DFT results

Task: estimate the r2SCAN result for Be2OF2 (I-4m2).
Answer: energy of formation -3.23 eV per atom

Task: estimate the r2SCAN result for Ni2CoTeO6 (R3).
Answer: density 6.35 g/cm³, energy above competing phases 45 meV/atom and cohesive energy 4.50 eV/atom

Q: What does r2SCAN give for SrRhSi (P2_13)?
A: The net moment is 0.00 μB per atom.

Q: What does r2SCAN+U+rVV10 give for K2CuMnCl6 (Cmc21)?
A: The net moment is 0.40 μB per atom.

Task: estimate the r2SCAN result for CsCuF6 (R-3).
Answer: density 3.94 g/cm³, energy above competing phases 24 meV/atom and cohesive energy 2.88 eV/atom

Q: What does PBE give for HgAs2O6 (P-31m)?
A: The volume is 12.0 Å³ per atom.
Measurements on it find a volume of 11.28 Å³/atom (293 K, diffraction).

Q: What does r2SCAN give for ScMgIn (F-43m)?
A: The volume is 26.0 Å³ per atom.

Task: estimate the r2SCAN result for PdCrO4 (Cmcm).
Answer: calculated least direct gap 0.81 eV

Q: What does r2SCAN+U+rVV10 give for MnRuBr6 (C2)?
A: The energy of formation is -0.69 eV per atom.

Task: estimate the r2SCAN result for Sc2Cr4Ge5 (Ibam).
Answer: energy of formation -0.36 eV per atom

Task: estimate the PBEsol+DMFT at 600 K with a fixed double counting, paramagnetic result for Co2BeSi (Fm-3m) (double counting: fixed, kelvin: 600).
Answer: paramagnet's gap by DMFT 0.0 eV, mass enhancement by DMFT 1.3, electronic heat capacity coefficient γ by DMFT, per formula unit 4.0 mJ/(mol K²), paramagnet's largest lasting local moment along one axis by DMFT 0.1 μB and largest instantaneous local moment along one axis by DMFT 1.29 μB

Task: estimate the HSE06 result for β-niobium oxynitride.
Answer: calculated least direct gap 2.88 eV
When NbON (P21/c) is measured, the optical gap is 2.1 eV (at an unstated temperature, on a film).

Task: estimate the r2SCAN result for BaNb4O6 (P4/mmm).
Answer: volume 13.1 Å³ per atom

Task: estimate the PBE result for Nb4O3 (Pm-3m).
Answer: bulk modulus 241 GPa

Q: What does r2SCAN linear response give for CsYMnSe3 (Cmcm)?
A: The magnon bandwidth by linear response is 27 meV, the Curie-Weiss temperature by linear response is -278 K and the magnon speed by linear response is 16.8 km/s.

Task: estimate the r2SCAN result for SrRuOF4 (C2/c).
Answer: density 4.23 g/cm³, energy above competing phases 66 meV/atom and cohesive energy 4.80 eV/atom

Task: estimate the PBE result for Li8MgGe (P4/nmm).
Answer: volume 18.6 Å³ per atom

Task: estimate the r2SCAN+rVV10 result for BaMgI4 (I4_1/a).
Answer: net moment 0.00 μB per atom

Q: What does r2SCAN give for ilmenite-type lithium tantalate?
A: The energy of formation is -2.89 eV per atom.
Experiment gives LiTaO3 (rhombohedral, R3c) a formation enthalpy of -1416 kJ/mol (powder, 298 K, oxide melt solution calorimetry with thermochemical cycle).

Task: estimate the r2SCAN result for CrRu3 (P63/mmc).
Answer: energy of formation 0.04 eV per atom

Q: What does r2SCAN+U give for HfVF6 (R-3)?
A: The shear modulus is 17 GPa and the Young's modulus is 28 GPa.

Task: estimate the r2SCAN result for Zr6NiSb2 (P-62m).
Answer: net moment 0.00 μB per atom

Q: What does r2SCAN give for UCo2Ge2 (I4/mmm)?
A: The volume is 16.0 Å³ per atom.
Measurements on it find a volume of 15.81 Å³/atom (diffraction).

Q: What does r2SCAN give for GdRhSnH2 (P6_3/mmc)?
A: The volume is 14.6 Å³ per atom.

Q: What does DD-r2SCANH with spin-orbit coupling give for Ba2GeS4 (Pnma)?
A: The calculated band gap is 4.10 eV.

Q: What does PBE give for Ba3InS4Cl (I4/mcm)?
A: The density is 4.42 g/cm³, the energy above competing phases is 12 meV/atom and the cohesive energy is 4.21 eV/atom.

Task: estimate the PBE result for CrV2N3 (P-62m).
Answer: density 6.45 g/cm³, energy above competing phases 3 meV/atom, cohesive energy 6.07 eV/atom and states at Fermi level 0.55 per eV per atom

Q: What does r2SCAN+rVV10 give for LuBiCl6 (R-3)?
A: The net moment is 0.00 μB per atom.

Q: What does r2SCAN give for Cu7S8 (R-3m)?
A: The net moment is 0.00 μB per atom.

Q: What does r2SCAN+U give for Rb5Fe4O9 (C2)?
A: The net moment is 0.00 μB per atom.

Task: estimate the PBE result for Cr2MoO6 (P312).
Answer: volume 10.2 Å³ per atom

Q: What does r2SCAN give for Y6CoTe2 (Amm2)?
A: The volume is 26.9 Å³ per atom.